When VAu8 in I4/mmm is calculated with r2SCAN, the atomic volume is 17 Å^3/atom.
We ran r2SCAN+rVV10 on Fr2NaTbBr6 in Fm-3m and found that its atomic volume is 36 Å^3/atom.
When Y2TiGaN in P4/mmm is calculated with r2SCAN, the atomic volume is 19 Å^3/atom.
When Mg2Au8Ge in Immm is calculated with r2SCAN, the atomic volume is 18 Å^3/atom.
When In2I2Br in P1 is calculated with r2SCAN+rVV10, the atomic volume is 40 Å^3/atom.
When Rb2NaLiS2 in Ibam is calculated with r2SCAN+rVV10, the atomic volume is 25 Å^3/atom.
When NaLiCo2Cl6 in C2/c is calculated with r2SCAN+U+rVV10, the atomic volume is 23 Å^3/atom.
We ran r2SCAN on BaCa2WN4 in Pmn21 and found that its atomic volume is 18 Å^3/atom.
When CsNaPuCl6 in P-31c is calculated with r2SCAN+rVV10, the atomic volume is 36 Å^3/atom.
We ran r2SCAN on PdCuAl2 in P4/mmm and found that its atomic volume is 14 Å^3/atom.
When Pd6AgAu5 in Cmmm is calculated with r2SCAN, the atomic volume is 16 Å^3/atom.
We ran r2SCAN on Hf2Cu3Ga4 in Cmce and found that its atomic volume is 15 Å^3/atom.
When La2Ga7Al in P-4m2 is calculated with r2SCAN, the atomic volume is 20 Å^3/atom.
When La3Ge5 in Fdd2 is calculated with r2SCAN, the atomic volume is 25 Å^3/atom.
We ran r2SCAN+rVV10 on C24H20N2O10 in P1 and found that its atomic volume is 9 Å^3/atom.
When Cs2Zn2S3 in C2/m is calculated with r2SCAN+rVV10, the atomic volume is 27 Å^3/atom.
We ran r2SCAN on ZrCrSi in P4/nmm and found that its atomic volume is 17 Å^3/atom.
We ran r2SCAN+rVV10 on C6H7ClCoN2O3 in P2_1/c and found that its atomic volume is 10 Å^3/atom. As measured, it has a volume of 10.84 Å³/atom (293 K, diffraction).
When C9H20N2O4 in Cmc2_1 is calculated with r2SCAN+rVV10, the atomic volume is 8 Å^3/atom.
We ran r2SCAN+rVV10 on PuIBrCl in Imm2 and found that its atomic volume is 37 Å^3/atom.
We ran r2SCAN on PbAl2Si2O8 in C2/c and found that its atomic volume is 14 Å^3/atom.
We ran r2SCAN on La3CuZn2 in P4/mmm and found that its atomic volume is 26 Å^3/atom.
When AlVO4 in Pnc2 is calculated with r2SCAN, the atomic volume is 9 Å^3/atom.
We ran r2SCAN+U+rVV10 on Cs2KCr2Cl7 in I4/mmm and found that its atomic volume is 27 Å^3/atom.
When Mg6Zn2Al in Immm is calculated with r2SCAN, the atomic volume is 20 Å^3/atom.
We ran r2SCAN on Sr2IrAl3 in P6_3/mmc and found that its atomic volume is 22 Å^3/atom.
When ZrSnS3 in P2_1/m is calculated with r2SCAN+rVV10, the atomic volume is 24 Å^3/atom. Experimentally, ZrSnS3 (Pnma) has a volume of 23.63 Å³/atom (295 K, diffraction).
We ran r2SCAN on MgHf6In in P4/mmm and found that its atomic volume is 22 Å^3/atom.
We ran r2SCAN on Zn3B7O13Cl in F-43c and found that its atomic volume is 9 Å^3/atom.
We ran r2SCAN on Hf2Co2Ga in Immm and found that its atomic volume is 16 Å^3/atom.
We ran r2SCAN+rVV10 on La4FeBi2 in I4/mmm and found that its atomic volume is 31 Å^3/atom.
When BiInBr4 in C2/c is calculated with r2SCAN+rVV10, the atomic volume is 36 Å^3/atom.